Q: What does DFT-PBEsol give for quartz (silicon dioxide) [P3_121, No. 152] (+2.4% (0001) biaxial strain, out-of-plane dimension fixed) (remark: without LO-TO splitting)?
A: The ω_max(Γ) is 1150 1/cm.
When unstrained SiO2 (P3221) is measured, the highest zone-centre phonon is 1157 cm⁻¹ (1.5 K, infrared reflectivity fit).

Q: What does MACE-MPA-0 (machine-learned potential) give for Sc2TiAlO6 [P4/mmm, No. 123] (remark: without LO-TO splitting)?
A: The ω_max(Γ) is 734 1/cm.